First-principles data

intermetallic Ru₃Co₄Cu (Cm) / PBEsol / volume per atom 12 A^3/atom
intermetallic MgHfPtPd (110) surface (F4̄3m), film thickness 6.8 Å / HSE06 / workfunction 4.1 eV
magnesium vanadium iodide MgVI₄ (P2/m), two-dimensional (2D) nanosheet, layer count 2 / HISS / magnetic moment per atom 0.5 Bohr magnetons per atom
Au5Cu4Ga2 (C2/m), (100) surface, 12.8 Å film / HSE06 / electronic DOS in a window of about ±0.2 eV centered on the Fermi energy 0.263 states/eV per atom
strontium tin germanide Sr₂SnGe₂ (P4/mbm), neutral antisite Ge on the Sn sublattice (GeSn), 30 atoms/cell / optB88-vdW (remark: doubtful: the cell's symmetry or starting geometry may have kept it from a lower structure) / electronic DOS in a window of about ±0.4 eV centered on the Fermi energy 0.468 states/eV per atom
W2MoS4Te2 (Cm) / r²SCAN+rVV10 / calculated lowest direct band-gap energy E_dir 1.479 eV
intermetallic Sr₅Sn₃ (Fmmm) / AM05 / calculated E_LUMO − E_HOMO 0.000 eV
ramsdellite TiO2 (Pnma) / PBEsol / calculated lowest direct band-gap energy E_dir 2.649 eV [measured: TiO2 (anatase, I41/amd): smallest direct gap = 3.98 eV (experiment quoted from earlier work)]